{"compound": "Hf4Zr3C2N5", "space_group": "P1", "system": "neutral Hf-on-Zr antisite (site 2 of 3), 42-atom cell, from the pure elements", "method": "HSE06", "remark": "doubtful: it includes the strain energy of another functional's geometry", "defect formation enthalpy ΔHf [eV]": 0.02}
{"compound": "CuAgZnSiSe2Te2", "space_group": "C2", "method": "HSEsol", "calculated electronic band gap [eV]": 0.93}
{"compound": "Cs₂HOCl", "space_group": "P2₁/m", "method": "revTPSS", "remark": "doubtful: it includes the strain energy of another functional's geometry", "E_form [eV/atom]": -1.54}
{"compound": "hafnium titanium niobium nitride HfTi₄NbN₆", "space_group": "P3m1", "system": "v_N⁰ center (site 5 of 6), 48-atom host supercell, chemical potentials taken from the elemental phases", "method": "PBEsol", "defect formation enthalpy ΔHf [eV]": 2.17}
{"compound": "Nb-Mo-Ru compound Nb₄Mo₃Ru₂", "space_group": "P-3m1", "system": "(0001)-oriented surface, film 8.2 angstroms in thickness", "method": "r2SCAN", "vacuum work function [eV]": 3.98}
{"compound": "Rh-Pt compound Rh₂Pt", "space_group": "I4/mmm", "method": "rev-vdW-DF2", "remark": "doubtful: it includes the strain energy of another functional's geometry", "E_form [eV/atom]": -0.02}
{"compound": "cesium copper gold bromide Cs₂CuAuBr₆", "space_group": "I4/mmm", "system": "(100)-oriented surface, film 7.5 angstroms in thickness", "method": "HISS+SOC", "calculated electronic band gap [eV]": 2.34}
{"compound": "altaite (PbTe)", "method": "HLE16", "calculated widest gap in the density of states around EF [eV]": 1.504, "calculated HOMO-LUMO gap [eV]": 1.504, "observed": "band gap = 0.19 eV (rock salt, 4 K, earlier experiment)"}
{"compound": "indium aluminum phosphide InAl₂P₃", "space_group": "Cc", "method": "WC", "remark": "doubtful: it includes the strain energy of another functional's geometry", "E_form [eV/atom]": -0.48}
{"compound": "In₂MnTeO₈(100) surface", "space_group": "Cmmm", "system": "film 9.9 angstroms in thickness", "method": "HISS", "calculated electronic band gap [eV]": 0.00}
{"compound": "U4Te3O4", "space_group": "I4/mmm", "method": "PBEsol", "unit-cell parameter a [angstrom]": 3.927, "lattice constant c [angstrom]": 26.94, "observed": "a = 4.01, c = 27.54 Å (single crystal, single-crystal X-ray diffraction)"}
{"compound": "BaPb₄Te₄S", "space_group": "Immm", "method": "PBEsol", "hole effective mass mh* harmonically averaged over directions [m₀]": 0.233, "alloy formation enthalpy from the Immm parent compounds BaPb₄Te₅ and BaPb₄S₅ [meV/atom]": 9.631}
{"compound": "Ta-V-W compound Ta₃VW₂", "space_group": "P4/mmm", "method": "r2SCAN", "mean atomic volume [Å³/atom]": 16.5}
{"compound": "molybdenum carbide Mo₂C", "space_group": "Pnnm", "system": "(010)-oriented surface, film 10.4 angstroms in thickness", "method": "PBEsol", "surface energy [J m⁻²]": 3.36}
{"compound": "wurtzite ZnTe", "system": "Fe_Zn center, 25% Fe substitution", "method": "HSE06", "maximum site-projected spin moment [μB]": 3.508}
{"compound": "TaNi", "space_group": "P4/nmm", "method": "r2SCAN", "density of electronic states g(E) within roughly 0.4 eV on either side of the Fermi level [states/eV per atom]": 0.505}
{"compound": "Rb2KTcO4", "space_group": "I-4", "system": "(100) surface, 15.8 Å film", "method": "SCAN+rVV10", "CBM depth below vacuum [eV]": 2.50}
{"compound": "yttrium iridium germanide YIr₄Ge₆", "space_group": "I-42m", "system": "Yᵢ⁰ center, 33-atom host supercell, chemical potentials taken from the elemental phases", "method": "HSE06", "remark": "doubtful: it includes the strain energy of another functional's geometry", "defect formation enthalpy ΔHf [eV]": 0.93}
{"compound": "Mn6FeCo5", "space_group": "Immm", "system": "(001) surface, 11.9 Å film", "method": "PBEsol", "density of electronic states g(E) within roughly 0.2 eV on either side of the Fermi level [states/eV per atom]": 1.075, "spin polarization around the Fermi energy [%]": 43.44, "maximum site-projected spin moment [μB]": 3.121}
{"compound": "ordered MoVS₁.₅Te₂.₅", "space_group": "P3m1", "system": "Va_Te⁰ center (site 5 of 5), 36-atom host supercell", "method": "HSE12", "total spin moment per cell [μB]": 8.187, "maximum site-projected spin moment [μB]": 1.836}
{"compound": "strontium nickel silicide SrNi₃Si₂", "space_group": "P6₃/mmc", "system": "v_Ni⁰ center (7-fold site), 36-atom host supercell", "method": "r2SCAN", "density of electronic states g(E) within roughly 0.4 eV on either side of the Fermi level [states/eV per atom]": 0.460}
{"compound": "strontium zirconium nitride SrZrN₂", "space_group": "Imma", "method": "HSE06", "mean atomic volume [Å³/atom]": 14.4}
{"compound": "Ca-Ag-In compound Ca₂Ag₃In₂", "space_group": "C2/m", "system": "(100)-oriented surface, film 10.2 angstroms in thickness", "method": "PET-OMAD-S (machine-learned potential)", "surface energy [J m⁻²]": 0.64}
{"compound": "Ga2Al3AsSb4", "space_group": "Cm", "method": "r2SCAN+D3(BJ)-ATM", "calculated smallest direct gap [eV]": 0.827}